Computed values

Calculations on Rb$_{2}$Ca$_{2}$SbBi (#99) (uniaxial [100] strain of -3%) with HISS+SOC yield a calculated minimum direct band gap of 1.600 eV.

Calculations on Al$_{5}$P$_{3}$As$_{2}$ (#5) with HSE06 yield a calculated minimum direct band gap of 2.609 eV.

With PBEsol, we obtain for Sr$_{2}$SSe (#123) a calculated minimum direct band gap of 2.130 eV.

Calculations on TlGaSSe (C2/m) with LDA yield a calculated minimum direct band gap of 0.715 eV.

Calculations on silicon monoselenide (#36) with HSE06 yield a calculated minimum direct band gap of 1.185 eV.

With HSE06, we obtain for Rb$_{2}$NaGaI$_{4}$ (#10) (cell parameters taken from K$_{2}$NaGaI$_{4}$) a calculated minimum direct band gap of 3.835 eV.

Calculations on Ca$_{2}$Ti$_{2}$SnSiO$_{10}$ (#5) (biaxial ε$_{∥}$ = +1.5%, (010) plane) with HSE06 yield a calculated minimum direct band gap of 4.432 eV, a ΔE vs. the undeformed cell of 3.291 meV/atom and a mean biaxial stress (tension positive) of 2.756 GPa.

With HISS, we obtain for lithium orthovanadate (#12) a calculated minimum direct band gap of 3.135 eV. Measurements on Li3VO4 (Pmn21) find an optical gap of 3.87 eV (single crystal, UV-visible transmission edge).

Calculations on magnesium cyanamide (#62) (pressurized to 1.5 GPa) with HSE06 yield a calculated minimum direct band gap of 5.731 eV.

With B1WC, we obtain for Ga2AlN3 (P3m1) (at 10 GPa) a calculated minimum direct band gap of 3.874 eV. Experiment gives Ga2AlN3 (alloy, P63mc) a band gap of 4.09 eV (film, photoluminescence peak).

With GW (G0W0@PBEsol), we obtain for Sr$_{4}$ZnS$_{5}$ (#139) a calculated minimum direct band gap of 2.704 eV.

With evGW0@r2SCAN, we obtain for SrBa$_{2}$PbTeSe$_{3}$ (#6) a calculated minimum direct band gap of 3.287 eV.

Calculations on wurtzite aluminum nitride (#186) (strained +0.75% in shear between [0001] and [1$\bar{1}$00]) with r2SCANh yield a calculated minimum direct band gap of 5.708 eV, a ΔE vs. the undeformed cell of 0.226 meV/atom and a shear stress component of 0.953 GPa. Experiment gives unstrained AlN (wurtzite, P63mc) a band gap of 6.28 eV (300 K).

With DD-r2SCANH, we obtain for CdN$_{6}$ (#5) (uniaxial [100] strain of +2.4%) a calculated minimum direct band gap of 4.985 eV.

Calculations on Ca$_{3}$Al$_{2}$Te$_{6}$ (#146) with HSE06 yield a calculated minimum direct band gap of 1.513 eV.

Calculations on Cd4Pb2Se5Te (P3m1) (at 0.5 GPa) with r2SCAN0 yield a calculated minimum direct band gap of 1.796 eV.

With WC, we obtain for Rb$_{2}$CdGeSe$_{4}$ (#121) a calculated minimum direct band gap of 1.918 eV.

Calculations on YRhTe (#216) with HSE12 yield a calculated minimum direct band gap of 1.073 eV.

Calculations on InAlPAs (P3m1) (+1.5% shear strain between [1-100] and [0001]) with HSE06 yield a calculated minimum direct band gap of 1.706 eV.

Calculations on NaMg2AlSe4 (I-42m) with HSE06 yield a calculated minimum direct band gap of 3.576 eV.

With r2SCAN, we obtain for sodium gallate (#122) a calculated minimum direct band gap of 3.408 eV.

Calculations on GaAl$_{2}$P$_{2}$As (#119) (uniaxial [110] strain of +4.5%) with mTASK yield a calculated minimum direct band gap of 2.504 eV.

With GLLB-SC, we obtain for PbSiS4 (I-4) a calculated minimum direct band gap of 2.127 eV.

With r2SCAN, we obtain for Ba$_{2}$AgCuS$_{4}$ (#12) (cell parameters taken from Sr$_{2}$AgCuS$_{4}$) (remark: doubtful: the gap is so narrow that the bands may be crossed or inverted) a calculated minimum direct band gap of 0.544 eV.

With LDA, we obtain for ZnCdAl$_{2}$I$_{8}$ (#1) a calculated minimum direct band gap of 2.644 eV.

With r2SCANh, we obtain for LaCuSnS$_{3}$ (#11) (biaxial ε$_{∥}$ = -1%, (001) plane) a calculated minimum direct band gap of 2.287 eV.

With HSE06, we obtain for Sr$_{4}$Se$_{2}$BrCl$_{3}$ (#8) a calculated minimum direct band gap of 4.501 eV.

Calculations on GaAl$_{4}$N$_{5}$ (#44) with HSE06 yield a calculated minimum direct band gap of 4.433 eV.

With LDA, we obtain for LaScInN3 (P2/m) a calculated minimum direct band gap of 0.680 eV.

With PBEsol+D3, we obtain for LaGeN2F (Cmcm) (-2.4% uniaxial strain along [100]) a calculated minimum direct band gap of 1.253 eV.

With HSE06, we obtain for SnSiGe$_{2}$ (#115) (biaxial ε$_{∥}$ = -2.25%, (001) plane) a calculated minimum direct band gap of 0.865 eV.

Calculations on Cd$_{7}$S$_{3}$SeTe$_{3}$ (#160) with HSE06 yield a calculated minimum direct band gap of 0.756 eV and a hole conductivity effective mass (directional harmonic mean) of 0.312 mₑ.